Calculated properties

compound	space group	lab value	theory	calculated bandgap energy [eV]
LiCd2	Immm	-	r2SCAN meta-GGA	0.00
LuAcS₃	Pnma	-	HSE06 hybrid DFT	1.50
CaAl2Si2-type BaCd₂As₂	-	band gap = 0.4 eV (CaAl2Si2-type trigonal, ceramic, four-probe electrical resistivity versus temperature)	r2SCAN meta-GGA	0.72
MgPtTe	F-43m	-	HSE06 hybrid DFT	0.00
Si₄BC₄S	P-3m1	-	HSE06 hybrid DFT	1.77
HgTaBr₇	P1	-	r²SCAN+D4	2.31
Rb2MgHfS4	C2	-	HSEsol	4.06
zinc-blende boron phosphide	F-43m	band gap = 2.2 eV (powder, optical spectroscopy)	r2SCAN meta-GGA	1.41
Cs₂Pb₂O₃	I2₁3	-	HSE06 hybrid DFT	2.51
thallium indium disulfide	R-3m	TlInS2 (monoclinic layered, C2/c): band gap = 2.23 eV (300 K, optical measurements)	r2SCAN meta-GGA	0.97
TlMgVO₄	R3	-	HSE06 hybrid DFT	4.40
Pt₆S₅Br₂	I-4m2	-	DD-r²SCANH with spin-orbit coupling	1.49
ordered SrSe₀.₅S₀.₅	R-3m	-	HSEsol	3.01
AgBiTe2	R-3m	AgBiTe2 (rocksalt (B1), Fm-3m): band gap = 0.3 eV	HSE06 hybrid DFT	0.31
ordered In₀.₇₅Al₀.₂₅N	P2₁	-	r2SCAN meta-GGA	0.87
K₂Zr₂S₅	C2/m	-	r²SCAN+rVV10	1.46